DFT results

Crystal, Symmetry, System, Method, Remark, Result, expt.
Ni3PtAl8, Pm-3m, -, HISS, -, theoretical band gap 0.00 eV, -
CaSnS3, R-3c, -, LDA, doubtful: it includes the strain energy of another functional's geometry, energy of formation -1.05 eV per atom, -
trigonal Ga2Cu2CaLa, P-3m1, -, PET-OMAD-S (machine-learned potential), doubtful: it relaxed to a cell whose proportions differ from the given one's by over 8%, lowest optical phonon at the zone centre (negative if imaginary) 69.72 cm⁻¹, -
dolomite-type MgSrC2O6, -, -, r2SCAN, -, theoretical band gap 5.73 eV, -
SrAgSi3, I4mm, +2.4% biaxial strain in the (110) plane, HSE06, -, lowest optical phonon at the zone centre (negative if imaginary) 83.04 cm⁻¹, -
Na2HgCl3I, P1, on the lattice of Ag2HgCl3I, r2SCAN, -, theoretical band gap 2.81 eV, -
orthorhombic ZnSiN2, Pna21, +0.5% biaxial strain in the (001) plane, r2SCAN, -, static permittivity 9.5, -
Li4BaSb2, R-3m, -, HSE06, -, theoretical smallest direct gap 1.674 eV, -
monoclinic SbS2, C2/m, -, PBEsol+D3(BJ), doubtful: it includes the strain energy of another functional's geometry, energy of formation -0.35 eV per atom, -
trigonal Nb3TaC2As2, P3m1, -, HSE12+SOC, -, volume 14.0 Å³ per atom, -
cubic Zr3HfN, Pm-3m, -, r2SCAN, -, volume 18.8 Å³ per atom, -
rhombohedral PdYSi2, R-3m, in the unit cell of YPdGe2, PBEsol, -, resistivity from phonons at 300 K (in the basal plane) 25.64 μΩ cm; resistivity from phonons at 300 K (along c) 28.73 μΩ cm; electron-phonon coupling constant λ 0.547; electrons' mean free path at 300 K 6.487 nm, -
cubic CuMoTi2, Fm-3m, -, EAM (force field), -, volume 15.9 Å³ per atom, -
tetragonal AuCs3Cl2, I4/mmm, -, N12, -, volume 45.2 Å³ per atom, -
cubic BiCs2Rb, Fm-3m, -, LDA, -, bulk modulus 13 GPa, -
rhombohedral zinc silicon arsenide, R3m, -, PBEsol, -, volume 21.6 Å³ per atom, -
triclinic RuSn4P4, P1, -, PET-MAD-S 1.6 (machine-learned potential), -, bulk modulus 87 GPa, -
rhombohedral indium oxide, -, +0.75% biaxial strain parallel to (11-20), LDA, -, volume 12.7 Å³ per atom, unstrained In2O3 (R-3c): volume = 12.61 Å³/atom (diffraction)
rhombohedral MgGe2Zn2O5, R3m, -, HSE06, -, theoretical smallest direct gap 1.572 eV; hole mass (harmonic mean over directions) 0.811 m_e, -
monoclinic SnCdSiO5, C2/c, "-2.4% [001] uniaxial strain, lateral dimensions fixed", PBEsol, without LO-TO splitting, top optical phonon 939 cm⁻¹, -
trigonal Ga3PAsSb, P3m1, -, WC, doubtful: it includes the strain energy of another functional's geometry, energy of formation -0.23 eV per atom, -
CaZn2P2, P-3m1, +1.5% uniaxial strain along [11-20], r2SCAN, -, lowest optical phonon at the zone centre (negative if imaginary) 90.86 cm⁻¹; mean lattice thermal conductivity at 300 K 6.301 W/(m K); lattice thermal conductivity across the c axis at 300 K 6.966 W/(m K); lattice thermal conductivity along the c axis at 300 K 4.971 W/(m K); mean lattice thermal conductivity at 300 K with a single isotope of each element 6.502 W/(m K), "unstrained CaZn2P2 (P-3m1): thermal conductivity = 3.3 W/(m K) (295 K, experimental lattice thermal conductivity)"
tetragonal AlTiCo2, P4/mmm, -, optB88-vdW, -, net moment 0.19 μB per atom, "AlTiCo2 (Fm-3m): saturation moment per atom = 0.1875 μB (5 K, SQUID magnetometry)"
tetragonal titanium disulfide, I4/m, -, PBEsol, -, volume 21.6 Å³ per atom, TiS2 (C2/m): volume = 39.12 Å³/atom (diffraction)
rhombohedral GeSiC2, R3m, "ε_[0001] = -0.5%, uniaxial", GFN1-xTB (tight binding), -, theoretical smallest direct gap 1.953 eV, -
cubic AuPdHf2, Fm-3m, -, HSE06, -, theoretical band gap 0.00 eV, -
tetragonal GaHg2AgO4, I-42m, -, PBEsol, -, volume 15.3 Å³ per atom, -
trigonal Sr2TeI2, P-3m1, +1% biaxial strain parallel to (0001), vdW-DF-cx, -, volume 41.6 Å³ per atom, -
hexagonal LiBaSi, P63/mmc, -, BLYP, -, energy of formation -0.32 eV per atom, -
hexagonal TaZrB4, P6/mmm, 1/1 superlattice, GAM, -, volume 9.2 Å³ per atom, -
BaSrMg2SiGe, Imm2, -, optB86b-vdW, doubtful: it includes the strain energy of another functional's geometry, energy of mixing from BaSrMg2Si2 and BaSrMg2Ge2 in the P4mm structure 0.093 meV/atom, -
trigonal PbSrTeO6, P312, -, PBEsol, -, lowest optical phonon at the zone centre (negative if imaginary) 85.96 cm⁻¹; mean electronic relative permittivity 3.972; mean lattice thermal conductivity at 300 K 4.534 W/(m K); lattice thermal conductivity across the c axis at 300 K 5.285 W/(m K); lattice thermal conductivity along the c axis at 300 K 3.033 W/(m K); mean lattice thermal conductivity at 300 K with a single isotope of each element 4.554 W/(m K), -